Calculated properties

Co4MoNb in F-43m (ε_[111] = +1%, uniaxial) was studied in DFT (PBEsol), where its volume per atom equals 12 Å3/atom.
Within r2SCAN meta-GGA, TiVO4 in Pnc2 (-3% uniaxial strain along [001]) (remark: doubtful: the run may have ended in a false, metastable or unconverged electronic or spin state) is found to have an average Poisson strain of 1.183 %.
ReSnSe4 in P3m1 (pressurized to 1.5 GPa) was studied in DFT-LDA, where its net spin moment equals 0.1 μB per atom.
SnNb2O6 in P-3m1 (pressurized to 6 GPa) was studied in PBE0@PBE, where its calculated minimum direct band gap equals 2.837 eV.
Ge3Si3N8 in P-6 (ε_[0001] = -1%, uniaxial) was studied in DFT (PBEsol) (remark: without LO-TO splitting), where its highest phonon wavenumber at q = 0 (without LO–TO splitting) equals 984 cm-1.
Measurements on GaN (wurtzite, P63mc) find an electronic permittivity of 5.35 (high-frequency). GaN in P6_3/mmc was studied in r2SCAN meta-GGA, where its mean high-frequency relative permittivity equals 7.795.
Within DFT (PBEsol), ScGdO3 in P3m1 (same cell size and shape as LaScO3) is found to have a mean nearest-neighbour (NN) spacing of 2.181 Å and a mean bond length between the Gd site and its 7 nearest neighbours of 2.406 Å.
Co3ScP2 in P6/mmm was studied in DFT (PBE), where its DOS near E_F (about ±0.2 eV) equals 0.639 states/eV per atom, its spin polarization P close to the Fermi level equals 13.86 % and its maximum site-projected spin moment equals 0.052 μ_B.
Within PET-OMat-S (machine-learned potential), Ni2RuGe6 in P-3m1 (remark: without LO-TO splitting) is found to have a highest phonon wavenumber at q = 0 (without LO–TO splitting) of 221 cm-1.
Within PET-OMat-S (machine-learned potential), In2CN in R-3m is found to have a lowest ω_opt(Γ) (< 0 if imaginary) of 105.3 cm-1.
NbLi3Te3S in R3m was studied in SevenNet-l3i5 (machine-learned potential) (remark: without LO-TO splitting), where its highest phonon wavenumber at q = 0 (without LO–TO splitting) equals 444 cm-1.
Measurements on BaZrS3 (Pnma) find a Young's modulus of 84.2 GPa (single crystal, nanoindentation). Within optB88-vdW, BaZrS3 in P3m1 is found to have a direction-averaged hole mass m_h (harmonic mean) of 0.944 mₑ, a Voigt–Reuss–Hill shear modulus of 17.43 GPa, a Hill Young's modulus E_H of 47.85 GPa, a C11 of 89.43 GPa and a C12 of 70.38 GPa.
Within r2SCAN meta-GGA, Sc5BN6 in P3m1 is found to have a calculated minimum direct band gap of 2.189 eV.
Nb3W in R-3m was studied in PET-OMAD-S (machine-learned potential), where its Voigt–Reuss–Hill shear modulus equals 36.98 GPa, its Hill Young's modulus E_H equals 103.7 GPa, its C11 equals 223.9 GPa, its C12 equals 153.9 GPa, its C13 equals 154.9 GPa and its C33 equals 223.2 GPa.
LuPt4P2 in P42/mnm (on the lattice of LuNi4P2) was studied in SCAN, where its DOS near E_F (about ±0.4 eV) equals 0.408 states/eV per atom.
NbMnI6 in P-31m was studied in r2SCAN+rVV10, where its maximum site-projected spin moment equals 4.323 μ_B.
Ni3Fe3O8 in Imm2 (ε_[001] = -0.8%, uniaxial) was studied in DFT (PBEsol) (remark: doubtful), where its volume per atom equals 9 Å3/atom.
AlYN2 in R-3m was studied in HSE06 hybrid DFT, where its calculated bandgap energy equals 1.8 eV.
Within rev-vdW-DF2, MoSeTe in P-3m1 (-2.4% equibiaxial strain in (0001)) is found to have an out-of-plane strain ε_⊥ for the (0001) orientation of 1.202 %.
TiFeNaO4 in Pnma was studied in r2SCAN meta-GGA, where its maximum site-projected spin moment equals 4.100 μ_B.
Within MACE-MPA-0 (machine-learned potential), CoNiCuSn in P21/m (-1.5% uniaxial strain along [001]) is found to have a volume per atom of 13 Å3/atom.
Within DFT (PBEsol), Nb2CaO6 in P4_2/mnm (-3.6% (001) biaxial strain, out-of-plane dimension fixed) is found to have a direction-averaged hole mass m_h (harmonic mean) of 2.132 mₑ, an E(ε) − E(0) of 43.64 meV atom⁻¹ and a mean in-plane normal stress in the tension-positive convention of -16.25 GPa.
Hf2ZnCaO6 in P4/mmm was studied in MACE-MPA-0 (machine-learned potential), where its volume per atom equals 14 Å3/atom.
Within DFT (PBE), MgZr4GeC2 in P-6m2 is found to have a volume per atom of 18 Å3/atom.